Computed values

With r2SCAN, we obtain for Si$_{3}$C$_{5}$ [#215] a calculated energy band gap of 1.70 eV.
With PBE+D3(BJ), we obtain for ordered CdS$_{0.5}$Se$_{0.5}$ [#160] (+3% biaxial strain in the (0001) plane, other dimensions held) a strain energy E$_{s}$ of 17.11 meV per atom and a mean in-plane stress σ$_{∥}$ (positive = tensile) of 3.227 GPa.
Calculations on Al$_{12}$Sb$_{3}$PAs$_{8}$ [#8] (+1.5% biaxial strain in the (001) plane, other dimensions held) with PBE yield a strain energy E$_{s}$ of 4.964 meV per atom and a mean in-plane stress σ$_{∥}$ (positive = tensile) of 2.114 GPa.
With r2SCAN, we obtain for ZrTi$_{5}$N$_{4}$O$_{6}$ [#8] an effective mass of electrons of 1.37 m_e.
With LDA, we obtain for CeNiGa [P-62m] a formation energy of -0.59 eV atom⁻¹.
Calculations on γ-magnesium hydride (started as Pca21) with LDA yield a one-third of the trace of the high-frequency dielectric tensor of 4.314 and a static refractive index n(0) averaged over directions of 2.077. When MgH2 (alpha, rutile type, P42/mnm) is measured, the refractive index is 1.96 (at 589.3 nm, along c, optical measurement).
With SCAN, we obtain for Sn2GeSeTe2 [P-3m1] a volume of 28.3 Å^3/atom.
Calculations on luzonite-type In$_{0.75}$Ga$_{0.25}$As [#215] with PBE (remark: doubtful; without LO-TO splitting) yield a top zone-centre optical mode of 216 cm^-1.
With PBEsol, we obtain for CoPt$_{2}$Cu$_{2}$ [#160] (+3% uniaxial strain along [11-20], other dimensions held) a mean NN distance of 2.575 Å, a shortest Pt–neighbor distance in the first coordination shell of 2.595 Å and a d$_{max}$ from Pt to its first coordination shell of 2.745 Å.
Calculations on GaTiTaO$_{6}$ [#102] (at 2.5 GPa) with PBEsol yield a calculated energy band gap of 1.74 eV.
With PBEsol, we obtain for Si$_{2}$GeN$_{4}$ [#11] a shortest Si–neighbor distance in the first coordination shell of 1.732 Å and a d$_{max}$ from Si to its first coordination shell of 1.753 Å.
With LDA, we obtain for NiCdO$_{4}$ [#74] a softest optical mode frequency at q = 0 (negative if unstable) of -35.95 cm^-1.
Calculations on PdTeSe [#12] (+1.5% uniaxial strain along [010], other dimensions held) with PBE yield a mean NN distance of 2.614 Å, a shortest Pd–neighbor distance in the first coordination shell of 2.573 Å and a d$_{max}$ from Pd to its first coordination shell of 2.713 Å.
With GFN1-xTB (tight binding), we obtain for ordered W$_{0.5}$Mo$_{0.5}$Se$_{2}$ [#187] (+2.25% biaxial strain in the (0001) plane) a volume of 20.1 Å^3/atom.
With PBE, we obtain for YSc$_{2}$In$_{2}$N$_{5}$ [#8] (-3% biaxial strain in the (001) plane, other dimensions held) a mean in-plane stress σ$_{∥}$ (positive = tensile) of -14.86 GPa.
With HSE06@PBE, we obtain for Zr$_{2}$HfO$_{6}$ [#139] (at 4.5 GPa) a calculated E$_{g}$^dir of 5.596 eV.
With CHGNet 0.3.0 (machine-learned potential), we obtain for CoNiSi4 [P4/mmm] a volume of 13.1 Å^3/atom.
With PBEsol, we obtain for PbMnAs$_{2}$ [#160] (at 4 GPa) (remark: doubtful) a volume of 24.2 Å^3/atom.
With HSE06@PBE, we obtain for HfSSe [C2/m] (+2.25% shear strain between [010] and [001]) a calculated E$_{g}$^dir of 1.216 eV.
Calculations on CuGaTi$_{2}$O$_{6}$ [#146] (+0.8% uniaxial strain along [1-100]) with SevenNet-0 (machine-learned potential) yield a strain energy E$_{s}$ of 0.372 meV per atom and a σ$_{uniaxial}$ (tensile > 0) of 1.406 GPa.
With MACE-MPA-0 (machine-learned potential), we obtain for YSc2InN4 [Pmmm] (+3% biaxial strain in the (100) plane, other dimensions held) a strain energy E$_{s}$ of 28.39 meV per atom and a mean in-plane stress σ$_{∥}$ (positive = tensile) of 11.04 GPa.
Calculations on CoFe [#65] with PBEsol yield a net magnetization of 2.14 μB per atom. Experiment gives CoFe (ordered CsCl type, Pm-3m) a saturation moment per atom of 2.5 μB (298 K, atomically ordered, approximate value).
With PET-OMAD-S (machine-learned potential), we obtain for MoReSe$_{4}$ [#187] (remark: doubtful: it includes the strain energy of another functional's geometry) a formation energy of -0.42 eV atom⁻¹.
Calculations on Ba$_{2}$ZrTiO$_{6}$ [#123] (-1% uniaxial strain along [110]) with rigid-ion Morse (force field) yield a volume of 13.8 Å^3/atom.